Task: estimate the DD-r2SCANH result for rhombohedral ordered Cs₂Se₀.₅Te₀.₅ in #166.
Answer: calculated Eg^dir 3.693 eV

Task: estimate the WC result for orthorhombic ordered Ti₀.₅Zr₀.₅O₂ in #26.
Answer: calculated Eg^dir 3.070 eV
In experiments on Ti0.5Zr0.5O2 (alloy, Pbcn), the band gap is 3.65 eV (diffuse reflectance at room temperature).

Task: estimate the HSE06 hybrid DFT result for monoclinic Ba₃SrAu₂O₄I₂ in #8.
Answer: calculated Eg^dir 3.434 eV

Q: What does revM06 give for hexagonal calcium cyanamide in #194?
A: The calculated Eg^dir is 6.136 eV.

Q: What does r2SCANh give for rhombohedral Sn₂Ge₃SiN₈ in #160 (+0.75% uniaxial strain along [0001])?
A: The calculated Eg^dir is 2.636 eV.

Q: What does HSE06 hybrid DFT give for orthorhombic silicon carbide in #44?
A: The calculated Eg^dir is 2.545 eV.
In experiments on SiC (cubic, F-43m), the smallest direct gap is 6.0 eV (300 K).

Task: estimate the HSE03 result for Mg2SeTe in I-42d (-0.75% biaxial strain in the (100) plane).
Answer: calculated Eg^dir 3.032 eV

Q: What does TM give for monoclinic Cu₂CdSnSTe₃ in #8 (at 0.5 GPa) (remark: doubtful: the gap is so narrow that the bands may be crossed or inverted)?
A: The calculated Eg^dir is 0.120 eV.